Calculated properties

With WC, we obtain for MnPtPdNi [Pmmm] an electronic density of states near the Fermi level (within about 0.2 eV) of 0.937 states/eV per atom, an avg. Fermi velocity v_F of 3.047 10⁵ m/s, a spin polarization near the Fermi level of -2.45 % and a largest single-site spin moment (m_max) of 3.602 μB.

Calculations on gallium antimonide (GaSb) with r2SCAN+D4 yield a G_VRH of 31.84 GPa, an E_VRH of 79.85 GPa, an elastic stiffness coefficient c11 of 85.19 GPa, an elastic stiffness coefficient c12 of 38.56 GPa and an elastic stiffness coefficient c44 of 39.22 GPa. When it is measured, the shear modulus is 35.4 GPa (zincblende, isotropic polycrystal average), the Young's modulus is 76 GPa (sphalerite), the C11 is 88.34 GPa (single crystal, 300 K), the C12 is 40.33 GPa (cubic, single crystal, 298 K) and the C44 is 43.3 GPa (zincblende, single crystal).

Calculations on PbZnSeTe [R3m] (on the lattice of CaZnSeTe) with PBEsol yield a mean distance to the closest neighbouring atom of 2.804 angstrom and a mean distance between the lead site and the 6 closest atoms of 3.069 angstrom.

Calculations on magnesium cadmium gallium oxide (MgCdGa4O8) [F-43m, #216] (ε_biax = +1% in the (001) plane) with SevenNet-0+D3(BJ) (machine-learned potential) yield a strain energy of 1.001 meV/atom and an average in-plane stress (σ_xx + σ_yy)/2 (tensile > 0) of 1.409 GPa.

Calculations on Li8RhO6 [P63cm] with PBE yield a volume per atom of 9.8 Å³ per atom.

With GFN1-xTB (tight binding), we obtain for 4H-Ge [P6_3/mmc, #194] (ε_biax = -3% in the (10-10) plane) (remark: without LO-TO splitting) a highest Γ-point phonon frequency of 252 cm-1. As measured, unstrained Ge (diamond cubic, Fd-3m) has a highest zone-centre phonon of 300.5 cm⁻¹ (300 K, micro-Raman spectroscopy).

With HSE03, we obtain for a sheet of HfSn3S7Se (on the lattice of TiSn3S7Se) a calculated E_gap of 1.25 eV.

Calculations on La2N2S2Sn [P-6m2, #187] with PBE yield a volume per atom of 20.9 Å³ per atom.

With PBE, we obtain for Ni2MnIn intermetallic [Fm-3m, #225] a lattice constant a of 6.051 angstrom, a crystallographic density D_x of 8.610 g/cm3, a mean distance to the closest neighbouring atom of 2.620 angstrom, a shortest center-to-vertex distance in the In coordination polyhedron of 2.620 angstrom and a distance from indium to the furthest atom in its first coordination sphere of 2.620 angstrom. When Ni2MnIn (Fm-3m) is measured, a = 6.07 Å (Cu2MnAl type).

Calculations on HfTi3Si4 [Pmmm] with r2SCAN+D3(BJ) yield a formation energy from the elements of -0.54 eV/atom.

Calculations on GeS4Sn [P3m1, #156] with r²SCAN yield a calculated E_gap of 0.90 eV.

Calculations on Zn4P2S [P4/mmm] with PBE yield a lattice constant a of 5.035 angstrom, a c of 4.978 angstrom, a crystallographic density D_x of 4.678 g/cm3 and a mean distance to the closest neighbouring atom of 2.493 angstrom.

Calculations on barium chromium molybdenum oxide (BaCr2Mo2O11) [R-3m, #166] with r²SCAN yield a net magnetization of 0.00 μB/atom.

With r²SCAN, we obtain for FePt2Co [P4/mmm] an electronic density of states near the Fermi level (within about 0.2 eV) of 0.431 states/eV per atom, an avg. Fermi velocity v_F of 5.593 10⁵ m/s, a spin polarization near the Fermi level of -35.26 % and a largest single-site spin moment (m_max) of 3.370 μB.

With r²SCAN, we obtain for indium gallium antimonide (In5GaSb6) [C2/m, #12] (sheared by +2.4% between the [010] and [001] axes) a mean distance to the closest neighbouring atom of 2.962 angstrom, a shortest center-to-vertex distance in the In coordination polyhedron of 2.993 angstrom and a distance from indium to the furthest atom in its first coordination sphere of 3.098 angstrom.

Calculations on CHf2N3Nb2 [Pm, #6] with PET-OMat-S (machine-learned potential) yield a B_0 of 255 GPa.

Calculations on MgZnHf2O6 [R3] with PBEsol yield a volume per atom of 11.4 Å³ per atom.

Calculations on LiScAuSn intermetallic [F-43m, #216] with PBEsol yield a volume per atom of 18.1 Å³ per atom.

With PET-OMAD-S (machine-learned potential), we obtain for B6Ba3Ge2O16 [P-1, #2] (ε_biax = -1% in the (001) plane) a strain energy of 1.231 meV/atom and an average in-plane stress (σ_xx + σ_yy)/2 (tensile > 0) of -1.721 GPa.

With PBEsol, we obtain for indium gallium aluminum phosphide (In3Ga2AlP6) [P3m1, #156] (ε_biax = +1.2% in the (0001) plane) a calculated minimum vertical band gap of 0.654 eV.

With PBEsol, we obtain for ZrGeO4 [P321] (at 0.5 GPa) (remark: doubtful) an orientationally averaged effective hole mass (harmonic average) of 6.656 m₀.

Calculations on copper mercury oxide (Cu2HgO4) [I4_1/amd, #141] with SevenNet-0 (machine-learned potential) yield a B_0 of 49 GPa.

With MACE-MPA-0 (machine-learned potential), we obtain for strontium ruthenium niobium oxide (Sr2RuNbO6) [P4/mmm, #123] (under 3 GPa pressure) a volume per atom of 12.9 Å³ per atom.

With PBEsol, we obtain for iron indium oxide (Fe2InO4) [R-3m, #166] (ε_biax = +3% in the (0001) plane) an electronic density of states near the Fermi level (within about 0.2 eV) of 0.564 states/eV per atom, a spin polarization near the Fermi level of -86.69 %, a largest single-site spin moment (m_max) of 3.812 μB, a strain energy of 17.75 meV/atom and an average in-plane stress (σ_xx + σ_yy)/2 (tensile > 0) of 7.692 GPa.

Calculations on iron aluminum oxide (Fe3AlO6) [R3, #146] (+0.8% axial strain in the [0001] direction) with rigid-ion Morse (force field) yield a volume per atom of 9.2 Å³ per atom.

With HSE06@PBE, we obtain for Ge3O8Sn [P2/m, #10] a calculated minimum vertical band gap of 3.107 eV.

With PBEsol, we obtain for GeHf2O6 [Immm, #71] a crystallographic density D_x of 9.504 g/cm3, a mean distance to the closest neighbouring atom of 2.111 angstrom, a lattice constant a of 3.508 angstrom, a b-axis length of 4.973 angstrom, a c of 10.53 angstrom and a mean distance between the germanium site and the 8 closest atoms of 2.101 angstrom.

With r²SCAN, we obtain for Mn3Co3Pt2 intermetallic [P4mm, #99] (+1.2% axial strain in the [110] direction) (remark: not the ground state) a net magnetization of 2.27 μB/atom.

Calculations on manganese telluride (MnTe) [P6_3/mmc, #194] with PBE (remark: doubtful) yield an electronic density of states near the Fermi level (within about 0.2 eV) of 0.295 states/eV per atom.

Calculations on indium aluminum phosphide (InAlP2) [P3m1, #156] (ε_biax = -1% in the (11-20) plane) with PBEsol (remark: without LO-TO splitting) yield a highest Γ-point phonon frequency of 419 cm-1.

With PBEsol, we obtain for a nanosheet of niobium tin sulfide (NbSnS4) (-0.75% in-plane uniaxial strain perpendicular to the shortest lattice vector) a calculated E_gap of 0.00 eV.

Calculations on AlAs2Ga2P [I-4m2, #119] with PBEsol yield a lattice constant a of 3.954 angstrom, a c of 16.78 angstrom, a crystallographic density D_x of 4.395 g/cm3, a mean distance to the closest neighbouring atom of 2.412 angstrom, a shortest center-to-vertex distance in the P coordination polyhedron of 2.380 angstrom and a distance from phosphorus to the furthest atom in its first coordination sphere of 2.380 angstrom.